Simulation summary

When Cu3Au2O6 (space group C2) is calculated with r²SCAN, the V/N is 12.5 Å³/atom.

We ran r2SCAN+U on CoFeO(PO4) (space group Pnma) and found that its V/N is 11.0 Å³/atom. In experiments on it, the volume is 10.90 Å³/atom (diffraction).

When ZrNbTe4 (space group P2/m) is calculated with r2SCAN+D4, the V/N is 29.1 Å³/atom.

When BiCdO2F (space group P21/m) is calculated with r²SCAN, the V/N is 16.3 Å³/atom.

We ran r²SCAN on MnIrBe2 (space group Fm-3m) and found that its V/N is 10.7 Å³/atom.

When BaBi2O4Cl (space group Cmmm) is calculated with r2SCAN+rVV10, the V/N is 18.7 Å³/atom.

We ran r2SCAN+U on FeP2O6 (space group C2/c) and found that its V/N is 12.2 Å³/atom. As measured, it has a volume of 12.09 Å³/atom (295 K, diffraction).

We ran GGA-PBE on LiIn2AlS5 (space group P21) and found that its V/N is 24.4 Å³/atom.

When RbZnP (space group P63/mmc) is calculated with HSEsol, the V/N is 25.6 Å³/atom.

We ran r²SCAN on Na3TiSb2 (space group Ibam) and found that its V/N is 28.9 Å³/atom.

When FeV2Se4 (space group Cmmm) is calculated with r²SCAN, the V/N is 20.2 Å³/atom.

We ran r²SCAN on Mn6IrGe (space group Fm-3m) and found that its V/N is 14.2 Å³/atom.